With DFT (LDA), we obtain for PbTiO2S (space group P4/mmm) a mean atomic volume of 14.7 Å³/atom.
Calculations on NaLiClBr (space group R3m) (at 1.5 GPa) with optB88-vdW yield a mean atomic volume of 20.5 Å³/atom.
With GFN1-xTB (tight binding), we obtain for ordered Mo0.75W0.25S2 (space group Imm2) (remark: doubtful: it relaxed to a cell whose proportions differ from the given one's by over 8%) a mean atomic volume of 17.6 Å³/atom.
Calculations on ordered Cd0.5Zn0.5S0.5Se0.5 (space group P3m1) (+0.5% (0001) biaxial strain) with Stillinger-Weber (force field) yield a mean atomic volume of 24.0 Å³/atom.
With DFT-PBE, we obtain for L11 PtCu (space group R-3m) (+2% (0001) biaxial strain) a mean atomic volume of 14.4 Å³/atom.
Calculations on CsSnBr2I (space group Amm2) (+1% axial strain in the [001] direction) with DFT-PBEsol yield a mean atomic volume of 41.1 Å³/atom.
Experimentally, ZrSiSe (P4/nmm) has a volume of 18.30 Å³/atom (diffraction). Calculations on ZrSiSe (space group P4/nmm) with MACE-MPA-0 (machine-learned potential) yield a mean atomic volume of 18.6 Å³/atom.
Calculations on GaIn6P7 (space group R3m) (-0.8% (0001) biaxial strain) with GFN1-xTB (tight binding) yield a mean atomic volume of 25.6 Å³/atom.
Experimentally, BaMnGe (P4/nmm) has a volume of 26.93 Å³/atom (diffraction). With CHGNet 0.3.0 (machine-learned potential), we obtain for BaMnGe (space group P4/nmm) a mean atomic volume of 30.5 Å³/atom.
With MEAM (force field), we obtain for Fe2Co3Ni3 (space group P4mm) a mean atomic volume of 11.2 Å³/atom.
With DFT-PBEsol, we obtain for Fe5Ni (space group Cmmm) (+1% axial strain in the [100] direction) a mean atomic volume of 10.8 Å³/atom.
As measured, SiO2 (P3221) has a volume of 12.56 Å³/atom (298 K, diffraction). Calculations on SiO2 (silicon(IV) oxide) (space group I4/mmm) with DFT-PBE yield a mean atomic volume of 18.1 Å³/atom.
Experiment gives AlTaO4 (C2/m) a volume of 11.73 Å³/atom (diffraction). With DFT-PBE, we obtain for AlTaO4 (aluminum orthotantalate) (space group P-4m2) a mean atomic volume of 10.0 Å³/atom.
Calculations on LiPbAlBi2 (space group Pmmm) with DFT (LDA) yield a mean atomic volume of 29.9 Å³/atom.
Calculations on LiTiCo6C2 (space group P4/mmm) with DFT-PBEsol yield a mean atomic volume of 10.2 Å³/atom.
Calculations on Sc5YN6 (space group C2/m) with DFT-r2SCAN yield a mean atomic volume of 12.0 Å³/atom.
Experiment gives unstrained ThGa (Pnma) a volume of 25.58 Å³/atom (diffraction). Calculations on ThGa (space group Pnma) (+1.5% axial strain in the [001] direction) with PET-MAD-S 1.6 (machine-learned potential) yield a mean atomic volume of 25.0 Å³/atom.
With DFT-PBE, we obtain for InGa2AlO6 (space group R3) (-4.5% uniaxial strain along [1-100]) a mean atomic volume of 10.3 Å³/atom.
When ZrC (Fm-3m) is measured, the volume is 12.98 Å³/atom (298 K, diffraction). Calculations on zinc-blende ZrC (space group F-43m) with RPBE yield a mean atomic volume of 16.7 Å³/atom.
Calculations on Rb3NiSn4 (space group Pmmn) with DFT-PBE yield a mean atomic volume of 39.2 Å³/atom.
With vdW-DF-cx, we obtain for SrVAs2 (space group P21/c) a mean atomic volume of 26.4 Å³/atom.
Calculations on Fe9CoPtPd (space group Pm) (+0.8% axial strain in the [001] direction) with PET-OMat-S (machine-learned potential) yield a mean atomic volume of 12.6 Å³/atom.
Calculations on Cs2LiInI6 (space group P4/mmm) (P = 2 GPa) with DFT-PBEsol yield a mean atomic volume of 37.0 Å³/atom.
With PET-OMat-S (machine-learned potential), we obtain for ordered Al0.6In0.4N (space group R-3m) a mean atomic volume of 10.2 Å³/atom.